Simulation summary

crystal; space group; system; experimental value; theory; remark; result
trigonal ordered MoS1.25Se0.75; P3m1, no. 156; ε_biax = +2% in the (0001) plane; -; GFN1-xTB (tight binding); doubtful: it relaxed to a cell whose proportions differ from the given one's by over 8%; theoretical electronic band gap 0.1 eV
hexagonal Ag2 Au1 Nb1 O4; P-6m2, no. 187; -; -; PBEsol; -; volume 14 Å^3/atom
monoclinic ordered GaAs0.75Sb0.25; Cm, no. 8; lattice parameters set to Al4As3Sb values; -; r2SCAN; -; "mean distance to the closest neighbouring atom 2.486 Å; average Ga-site bond length (4 nearest neighbors) 2.514 Å"
tetragonal O6 Pb2 Ru1 Ti1; I4/m, no. 87; -; -; r2SCAN; -; "cell parameter a 5.562 Å; length of lattice vector c 7.914 Å; theoretical density 8.944 g/cm^3; mean distance to the closest neighbouring atom 2.108 Å; shortest center-to-vertex distance in the O coordination polyhedron 1.967 Å; longest O–X distance (X = first-shell neighbor) 1.987 Å"
α-cristobalite silicon(IV) oxide; -; -; highest zone-centre phonon = 1196 cm⁻¹ (powder, infrared spectroscopy); PBEsol; without LO-TO splitting; highest-frequency Γ mode without LO–TO splitting 1184 cm-1
tetragonal Co1 Fe1 Pd2; I-4m2, no. 119; -; -; EAM (force field); -; volume 13 Å^3/atom
rhombohedral Cd1 Ni1 O2; R-3m, no. 166; -; -; PBE; -; ΔEf -0.7 eV/atom
hexagonal N3 Nb1 Ta1 V1; P-6, no. 174; ε_biax = -3% in the (0001) plane; -; PBEsol; doubtful: the k-mesh, or the interpolation on it, may be too coarse; DOS near EF (about ±0.2 eV) 0.214 states/eV per atom